Computed values

At the LDA level, Ti₄ZnCoN₂ (titanium zinc cobalt nitride) (#38) (+2.4% biaxial strain parallel to (010)) shows a DOS within ~0.2 eV of E_F of 0.662 states/eV per atom.

At the HSE06 level, PbGe₂Cl₆ (#12) shows a calculated minimum vertical band gap of 3.833 eV.

At the SevenNet-0 (machine-learned potential) level, GaAlBAs3 (P3m1) (+1.5% biaxial strain in the (0001) plane) shows a volume of 20.4 Å³ per atom.

At the HSE06 level, Ga₃AlN₂P₂ (#38) shows an E_form of -0.40 eV per atom.

According to OFR2, LaNiZnGe (lanthanum nickel zinc germanide) (#160) has an E_form of -0.51 eV per atom.

According to r²SCAN, GaAlSb₂ (gallium aluminum antimonide) (#160) (under 2 GPa) has a volume strain ε_V of -3.322 %.

At the PBEsol level, Mg3Hf2TiIr3Al3 (Imm2) shows a polycrystalline transverse sound velocity of 2.663 km/s and a Debye characteristic temperature from elastic data of 353.7 K.

According to PBEsol+DMFT, B2 MnPd (Pm-3m) (-2% biaxial strain in the (110) plane) (remark: not the ground state) has a long-time d-shell moment in the paramagnet (maximum over sites) of 3.957 Bohr magnetons and a max. instantaneous d moment of 4.036 Bohr magnetons.

At the r2SCAN+D3(BJ) level, AlSe (aluminum monoselenide) (#160) shows a volume of 24.9 Å³ per atom.

At the PET-MAD-S 1.6 (machine-learned potential) level, In2S2Te (I41md) shows an elastic stiffness constant C44 of 13.14 GPa, a ν_H of 0.236, a longitudinal sound velocity v_l (polycrystalline) of 2.825 km/s, a polycrystalline transverse sound velocity of 1.661 km/s and a Debye characteristic temperature from elastic data of 173.1 K.

At the r²SCAN level, CsCaCO₃F (#187) (remark: doubtful) shows a hole conductivity effective mass (directional harmonic mean) of 1.725 m0.

According to WC, Pb2SnSiAs4 (I-4) (on the lattice of Cd2SnSiAs4) has a calculated E_g of 0.00 eV.

At the r²SCAN level, Ag3BiTe4 (C2/m) shows a ρ of 7.757 g cm⁻³, an average nearest-neighbor distance of 2.861 angstrom, a unit-cell parameter a of 11.78 angstrom, a cell parameter along the b axis of 8.539 angstrom, a length of lattice vector c of 4.441 angstrom and an angle β between the conventional lattice vectors a and c of 90.08 degrees.

According to PBEsol, the Sc-Ag-Zn-Al compound ScAgZnAl (#216) (+1% biaxial strain parallel to (001)) (remark: without LO-TO splitting) has a maximum zone-center phonon frequency (no LO-TO splitting) of 247 cm⁻¹.

At the r²SCAN level, GaAl₂BN₄ (#121) (under 6 GPa) (remark: without LO-TO splitting) shows a maximum zone-center phonon frequency (no LO-TO splitting) of 833 cm⁻¹.

According to PBEsol, K₆Au₂SeS₃ (#146) has a volume of 31.7 Å³ per atom.

According to rSCAN, the Mn-Co-Ga compound Mn₂CoGa (#216) has a DOS within ~0.2 eV of E_F of 0.243 states/eV per atom, a mean magnitude of the group velocity on the Fermi surface of 6.902 10⁵ m/s, an electron spin polarization in an energy window around E_F of 72.34 % and a maximum local spin moment of 3.619 Bohr magnetons.

According to HISS, CuAgCdGeTe4 (I-4) has a hole conductivity effective mass (directional harmonic mean) of 0.207 m0.

According to SevenNet-l3i5 (machine-learned potential), TiAg (Pmma) has a volume of 17.1 Å³ per atom. In the lab, TiAg (P4/mmm) shows a volume of 17.17 Å³/atom (diffraction).

At the HSE06 level, LiLu₂RuO₆ (lithium lutetium ruthenium oxide) (#14) (uniaxial strain ∥ [010]: -2.4%) shows a volume of 10.9 Å³ per atom.

At the GW (G₀W₀@PBE) level, In₂GaP₃ (indium gallium phosphide) (#156) ((0001) plane strained biaxially by -2.25%, remaining dimensions unchanged) shows a calculated minimum vertical band gap of 1.328 eV.

At the PET-OMAD-S (machine-learned potential) level, Sc₆Sn₂O (scandium tin oxide) (#225) shows a longitudinal sound velocity v_l (polycrystalline) of 5.260 km/s, a polycrystalline transverse sound velocity of 2.920 km/s and a Debye characteristic temperature from elastic data of 361.8 K.

According to vdW-DF3-opt2, BaAuSi (barium gold silicide) (#194) has a volume of 26.9 Å³ per atom.

At the HISS level, Sc2GaAlN4 (P4mm) shows a volume of 10.1 Å³ per atom.